Simulation summary

ZrSeS [P3m1] was studied in HSE06+D3, where its calculated smallest valence-to-conduction band separation at the same k-point equals 1.92 eV, its calculated band gap with SOC equals 0.95 eV, its density equals 4.96 g/cm³ and its E_hull (compound itself excluded from the hull) equals 1 meV per atom. In the lab, ZrSeS (alloy, P-3m1) shows a band gap of 1.32 eV (optical absorption).
Within r2SCAN, the (111) surface of La2ZnO4 [P42/ncm] is found to have a surface energy γ of 0.9 J/m².
Within r2SCAN, Mg₁₆Hf₇NbO₃₂(10-1) [C2/m] is found to have a surface energy γ of 1.1 J/m².
Within r2SCAN, Pt₃Bi₂S₂ [I2₁3] is found to have a density of 11.56 g/cm³, an E_hull (compound itself excluded from the hull) of 51 meV per atom, a cohesive energy of the solid of 4.31 eV atom⁻¹ and a total density of states (TDOS) at EF of 0.19 per eV per atom.
LiPr₂NbO₆ [P2₁/c] was studied in r2SCAN, where its heat of formation equals -3.3 eV atom⁻¹.
Hf₃Zr₂N₄(101) [C2/m] was studied in r2SCAN, where its E_vac − EF equals 2.9 eV.
Li₃CrO₄ [Pmn2₁] was studied in r2SCAN+U, where its heat of formation equals -2.2 eV atom⁻¹.
triclinic Mg₂B₂O₅ was studied in r2SCAN+U, scaled to measurement, where its photoluminescence (PL) emission energy of divalent manganese from r2SCAN with a Hubbard U correction equals 1.94 eV.
AgCdGaTe₃ [Cm] was studied in r2SCAN+rVV10, where its shear modulus μ equals 15 GPa and its E equals 41 GPa.
Mg3TeO6 [R-3] was studied in GLLB-SC, where its electronic band gap (DFT, GLLB-SC) equals 6.01 eV.
Within r2SCAN+rVV10, TlSnTe₂(01-11) [P-3m1] is found to have a surface energy γ of 0.4 J/m².
CsCl-type LaMg(110) was studied in r2SCAN, where its E_vac − EF equals 3.1 eV.
Within G₀W₀@r2SCAN, MgBe₂Se₃ [Cmc2₁] (against: water) is found to have a quasi-particle gap from single-shot GW of 5.19 eV.
A neutral zinc vacancy in MgZn₂S₃ [Cmc2₁] was studied in r2SCAN, where its ΔM_tot per vacancy equals 0.00 Bohr magnetons.
Within r2SCAN, L21 Ni₂TiSn(110) (remark: on (110), next to Ni and Ti) is found to have a r2SCAN dissociative adsorption energy of NH₃ (adjacent fragments) of -2.05 eV.
Within r2SCAN+rVV10, Mg2SnSiP4 [I-4] is found to have a V/N of 23 Å³/atom.